{"formula": "Ac2H2ClFI2", "sg": "No. 160", "case": "1 + 1 superlattice", "xc": "rVV10", "V/N [Å3/atom]": 25.9}
{"formula": "BaSrSe4Te2", "sg": "No. 81", "case": "1 + 1 superlattice", "xc": "GGA-PBEsol", "V/N [Å3/atom]": 27.0}
{"formula": "HfZrSe2Te2", "sg": "P-3m1", "case": "2 + 2 superlattice", "xc": "BEEF-vdW", "V/N [Å3/atom]": 30.2}
{"formula": "Ba6S5", "sg": "C2/m", "xc": "PET-OMAD-S (machine-learned potential)", "V/N [Å3/atom]": 34.3}
{"formula": "BaGa3Ge", "sg": "No. 107", "xc": "PET-MAD-S 1.6 (machine-learned potential)", "V/N [Å3/atom]": 22.5}
{"formula": "VWBC", "sg": "No. 31", "case": "1 + 1 superlattice", "xc": "r²SCAN", "V/N [Å3/atom]": 10.4}
{"formula": "YCu2Ni2In", "sg": "No. 44", "case": "1 + 1 superlattice", "xc": "r²SCAN", "V/N [Å3/atom]": 14.9}
{"formula": "ScRuGa", "sg": "Imma", "xc": "r²SCAN", "V/N [Å3/atom]": 16.4}
{"formula": "CdCN2", "sg": "No. 166", "xc": "r²SCAN", "V/N [Å3/atom]": 13.3, "expt.": "volume = 13.10 Å³/atom (diffraction)"}
{"formula": "YNi2SiGe", "sg": "P4/nmm", "case": "1 + 1 superlattice", "xc": "r²SCAN+rVV10", "V/N [Å3/atom]": 15.0}
{"formula": "NaAgCdSeS", "sg": "No. 156", "case": "3 + 3 superlattice", "xc": "PET-OMAD-S (machine-learned potential)", "V/N [Å3/atom]": 22.3}
{"formula": "Pb2CdSnSe2S2", "sg": "Pm", "case": "1 + 1 superlattice", "xc": "r²SCAN", "V/N [Å3/atom]": 25.8}
{"formula": "Pb5SnS6", "sg": "No. 123", "xc": "GGA-PBEsol", "V/N [Å3/atom]": 25.4}
{"formula": "BaSrCa4SeTe5", "sg": "No. 8", "case": "1 + 1 superlattice", "xc": "HSE", "V/N [Å3/atom]": 34.0}
{"formula": "VCoSi2", "sg": "No. 129", "xc": "GAM", "V/N [Å3/atom]": 11.3}
{"formula": "cubic CaZrO3", "sg": "No. 221", "xc": "AFQMC", "V/N [Å3/atom]": 13.8, "expt.": "volume = 12.99 Å³/atom (diffraction)"}